Experimentally, unstrained InGaZnO4 (R-3m) has a band gap of 3.5 eV (single crystal). With AM05, we obtain for rhombohedral indium gallium zinc oxide (InGaZnO4) (R3m, no. 160) (-4.5% [11-20] uniaxial strain, lateral dimensions fixed) a computed band-gap energy of 1.29 eV.
Calculations on tetragonal V-Ni compound VNi (P4/mmm, no. 123) with HISS yield a computed band-gap energy of 0.00 eV.
Calculations on orthorhombic V-Cu compound V5Cu (Cmmm, no. 65) with MGGAC yield a computed band-gap energy of 0.00 eV.
Calculations on monoclinic zirconium tin sulfide Zr2SnS6 (C2/m, no. 12) with HSE06 yield a computed band-gap energy of 1.50 eV.
With HSE12s, we obtain for hexagonal vanadium(IV) telluride (VTe2) (P6_3mc, no. 186) a computed band-gap energy of 0.00 eV.
Experimentally, unstrained BaZrO3 (perovskite, Pm-3m) has a band gap of 5.0 eV (powder, optical spectroscopy). Calculations on cubic barium zirconium oxide (applied [110]–[001] shear of +3%) with r2SCAN yield a computed band-gap energy of 3.59 eV.
Calculations on monoclinic Be2Si2PAs3 (C2, no. 5) with HSE12s yield a computed band-gap energy of 1.57 eV.
With HSE06, we obtain for trigonal yttrium scandium gallium nitride YSc2Ga3N6 (P-3m1, no. 164) a computed band-gap energy of 1.36 eV.
Calculations on tetragonal Zr-Ti-Pd compound ZrTiPd (P4/nmm, no. 129) (-1.6% (001) biaxial strain) with PBEsol+SOC yield a computed band-gap energy of 0.00 eV.
With HSE06, we obtain for Mg2ScSn (P4/mmm) (+2.4% biaxial strain in the (001) plane) a computed band-gap energy of 0.00 eV.
With HSE06, we obtain for orthorhombic InGaPSb (P222_1, no. 17) a computed band-gap energy of 0.45 eV.
Calculations on cubic RhSbS (P2_13, no. 198) with HLE17 yield a computed band-gap energy of 0.77 eV.